We ran optB86b-vdW on Pt2Mo-type VNi2 (space group Immm) and found that its volume per atom is 11.2 Å³ per atom. Measurements on it find a volume of 11.57 Å³/atom (diffraction). When KCuC<sub>2</sub> (space group P4<sub>2</sub>/mmc) is calculated with r2SCAN, the volume per atom is 22.5 Å³ per atom. Measurements on it find a volume of 22.92 Å³/atom (diffraction). We ran PBEsol on SrPd<sub>2</sub>Al (space group Pmmn) and found that its volume per atom is 21.6 Å³ per atom. We ran HSE12 on CaLaTeSe (space group P4mm) (2 + 2 superlattice) and found that its volume per atom is 30.3 Å³ per atom. We ran MACE-MPA-0 (machine-learned potential) on K<sub>2</sub>BiSbS<sub>2</sub>Te<sub>2</sub> (space group Pm) (3 + 3 superlattice) and found that its volume per atom is 32.2 Å³ per atom. When Y<sub>4</sub>Zn<sub>2</sub>MgAl (space group P4/mmm) (1 + 1 superlattice) is calculated with r2SCAN, the volume per atom is 24.1 Å³ per atom. We ran PBEsol on Hf4MnFeIr2 (space group P4/nmm) (2 + 2 superlattice) and found that its volume per atom is 16.1 Å³ per atom. When Mg<sub>4</sub>ZnHgAs<sub>4</sub> (space group P3m1) (2 + 2 superlattice) is calculated with PBEsol, the volume per atom is 20.6 Å³ per atom. We ran PET-MAD-S 1.6 (machine-learned potential) on HfZrRu<sub>2</sub>N<sub>4</sub> (space group P2/m) and found that its volume per atom is 10.6 Å³ per atom. We ran r2SCAN on Ta<sub>3</sub>Rh (space group Pm-3n) and found that its volume per atom is 17.0 Å³ per atom. We ran SevenNet-l3i5 (machine-learned potential) on Ag<sub>5</sub>Sn (space group Cmmm) and found that its volume per atom is 19.0 Å³ per atom. We ran HSE06 on ZrSnGe<sub>2</sub>O<sub>8</sub> (space group Cmmm) (2 + 2 superlattice) and found that its volume per atom is 10.8 Å³ per atom.